DFT results

| compound | space group | case | experiment | theory | result |
|---|---|---|---|---|---|
| Ti₂VSn | No. 63 | - | - | DFT-PBEsol | energy of formation -0.3 eV per atom |
| CGeSi3 | C2/m | - | - | MACE-MPA-0 (machine-learned potential) | bulk modulus 82 GPa |
| C₆H₈N₃S₅Re | No. 2 | - | - | DD-RSH-CAM | computed smallest direct gap 3.042 eV |
| C₃H₃BrO₂ | No. 36 | P = 4 GPa | C3H3BrO2 (Cmc21) at ambient pressure: volume = 12.60 Å³/atom (291 K, diffraction) | HSE06+D3 | volume 10 Å³ per atom |